With DFT-r2SCAN, we obtain for ZrAu3 (Pmmn, No. 59) a volume per atom of 18.3 Å3/atom.
With DFT-r2SCAN, we obtain for Cu3Ag (P4/nmm, No. 129) a volume per atom of 12.9 Å3/atom.
Calculations on SrSi6N8 (Imm2) with DFT-r2SCAN yield a volume per atom of 11.7 Å3/atom. In the lab, it shows a volume of 11.64 Å³/atom (diffraction).
Calculations on Sr2Ni9Zn (Cmmm) with DFT-r2SCAN yield a volume per atom of 14.4 Å3/atom.
With DFT-r2SCAN, we obtain for Nb4CoGe (P4/mcc, No. 124) a volume per atom of 16.3 Å3/atom.
With DFT-r2SCAN, we obtain for HfVAs (Pnma, No. 62) a volume per atom of 16.1 Å3/atom.
With DFT-r2SCAN, we obtain for Y4Sb3Se (Cmmm, No. 65) a volume per atom of 28.5 Å3/atom.
Calculations on Hg8Cd7NbTe8Se8 (P1) with r2SCAN+rVV10 yield a volume per atom of 31.7 Å3/atom.